compound & symmetry & case & functional & remark & result & expt. \\
\hline
AgCdGaTe$_{3}$ (010) & Cm, no. 8 & thickness t = 4.4 Å & DFT (r2SCAN) & - & surface energy 0.21 J m-2 & - \\
delta-GaSe & - & 2D slab, 2-layer & DFT (LDA) & - & theoretical electronic band gap 1.40 eV & GaSe (P63mc): band gap = 3.5 eV (film, 1 layer, 77 K, scanning tunnelling spectroscopy) \\
La5Cu2Bi & I4/mcm & Ca substituting for La (12-fold site), 1 in 20 & hybrid DFT (HSE06) & doubtful: the cells may differ in a second way, such as a distortion that only some of them made, so their differences needn't come from the stated change & substitutional energy 0.07 eV & - \\
ordered Pb$_{3}$SnTe$_{1.5}$S$_{2.5}$ & Cm, no. 8 & - & DFT (r2SCAN) & - & formation energy from the elements -0.51 eV per atom & - \\
TiSn$_{2}$TaS$_{8}$ & - & 2D slab & DFT (LDA) & - & work function φ 6.04 eV & - \\
BaAgBiSe$_{3}$ (010) & P2$_{1}$/m, no. 11 & thickness t = 4.3 Å & HISS & - & ionization potential (IP) 5.38 eV & - \\
TiPtCuAl & F-43m, no. 216 & neutral point defect Al$_\text{Pt}$, 32-atom supercell & DFT (r2SCAN) & - & average outward relaxation of the first-neighbor shell around the defect 0.051 Å; max. displacement of host atoms 0.134 Å & - \\
MgMoN$_{2}$ (11-20) & P6$_{3}$/mmc, no. 194 & thickness t = 5.8 Å & MS1 & - & work function φ 3.24 eV & - \\
In$_{4}$Al$_{3}$As$_{7}$ & Imm2, no. 44 & neutral point defect V$_\text{In}$ (site 1 of 2), 28-atom supercell, elemental reference states & DFT (LDA) & doubtful: it includes the strain energy of another functional's geometry & ΔE$_{f}$ 3.62 eV & - \\
Zr$_{4}$Ag & I4/mmm, no. 139 & - & DFT (PBEsol) & - & volume 21.1 Å³ per atom & - \\
YMnAu$_{4}$ (110) & P4/mmm, no. 123 & thickness t = 7.5 Å & hybrid DFT (HSE06) & - & net magnetization 0.80 μ_B/atom & - \\
Ca$_{3}$Au$_{6}$Si$_{5}$Ge & Fmm2, no. 42 & - & PET-OMat-S (machine-learned potential) & - & VRH shear modulus G 24.92 GPa; Hill-averaged Young's modulus 68.22 GPa; highest zone-center phonon frequency of the computed cell 427.4 cm⁻¹; ΔE$_{mix}$ vs. I4/mmm CaAu$_{2}$Ge$_{2}$ and I4/mmm CaAu$_{2}$Si$_{2}$ -0.275 meV atom⁻¹; polycrystalline Poisson's ratio ν (Hill average) 0.368; v$_{L}$ (polycrystal) 3.747 km/s & - \\